With GW (G0W0 from PBE), we obtain for InAu₂AsSe₄ (space group P1) a theoretical smallest direct gap of 1.342 eV. Calculations on CrAu5 (space group Cmmm) (-2.25% biaxial strain in the (001) plane, other dimensions held) with PBEsol yield a density of states within about 0.4 eV of the Fermi level of 0.411 states/eV per atom, a highest zone-centre vibration of the computed cell of 213.5 cm⁻¹, a largest spin moment on one atom of 3.589 μB, an energy relative to the unstrained cell of 19.12 meV/atom and a mean in-plane stress, positive in tension of -8.820 GPa. With HSEsol, we obtain for Ta₂MoSi (space group Ama2) a theoretical band gap of 0.0 eV. Calculations on Y₂CuIn (space group Fm-3m) with LAK (remark: doubtful: it includes the strain energy of another functional's geometry) yield a formation energy of -0.4 eV per atom. With LDA, we obtain for ZrSi₂C₃ (space group Imm2) an electron effective mass of 0.33 electron masses. Calculations on Hf₃TaCN₃ (space group Pmmm) with MACE-MPA-0 (machine-learned potential) yield a lowest optical phonon at the zone centre (negative if imaginary) of 63.86 cm⁻¹. With rSCAN, we obtain for Ti₃Sb (space group Pm-3m) a volume of 18 Å³ per atom. As measured, Ti3Sb (Pm-3n) has a volume of 17.76 Å³/atom (diffraction). Calculations on BaSrNBr (space group R3m) with PBEsol yield a static dielectric constant of 17. With r2SCAN+SOC, we obtain for In₂LuAlS₆ (space group R3) a volume of 21 Å³ per atom. Calculations on BaLaPd₂ (space group P4/mmm) with PET-MAD-S 1.6 (machine-learned potential) yield a volume of 27 Å³ per atom. With r²SCAN, we obtain for ilmenite CdSnO₃ (space group R-3) (-1.5% uniaxial strain along [11-20]) a static dielectric constant of 11. With r²SCAN, we obtain for ordered Ta₀.₅Nb₀.₅Ni₂Al₃ (space group I4/mmm) a formation energy of -0.6 eV per atom.